According to DFT (PBEsol), ZrH (#129) has a net magnetic moment μ of 0.00 Bohr magnetons per atom. At the r²SCAN+U level, NiLa2CaO6 (#14) shows a mean atomic volume of 12.8 Å³ per atom. At the DFT (r2SCAN) level, zircon VTbO4 (remark: 4f moments left out) shows a net magnetic moment μ of 0.00 Bohr magnetons per atom. At the DFT (r2SCAN) level, Cs4P2O7 (#38) shows a calculated minimum direct energy gap of 3.79 eV. At the DFT (r2SCAN) level, WZnBa2O6 (#166) shows a net magnetic moment μ of 0.00 Bohr magnetons per atom. At the DFT (r2SCAN) level, NaCa2TiO4 (C2/c) shows a ΔHf of -2.90 eV/atom. According to r²SCAN+U, MnMoF5 (C2/c) has a net magnetic moment μ of 0.00 Bohr magnetons per atom. At the DFT (r2SCAN) level, AgTiF6 (I4/mmm) shows a mean atomic volume of 17.0 Å³ per atom. When AgTiF6 (P-1) is measured, the volume is 14.10 Å³/atom (diffraction). According to DFT (PBE), RuTa2B2 (#128) has a mean atomic volume of 11.9 Å³ per atom. According to DFT (r2SCAN), β-V2O5 has a mean atomic volume of 11.6 Å³ per atom. As measured, V2O5 (Pmmn) has a volume of 12.91 Å³/atom (diffraction). At the DFT (PBE) level, Be4RhB (#160) shows a volumetric mass density of 5.07 g/cm³, an energy above the lowest-energy combination of other phases of -38 meV/atom, a cohesion energy of 4.86 eV/atom and a DOS at the Fermi level of 0.02 per eV per atom. According to r²SCAN+U+rVV10, VCs2Cl6 (#139) has a volumetric mass density of 3.40 g/cm³.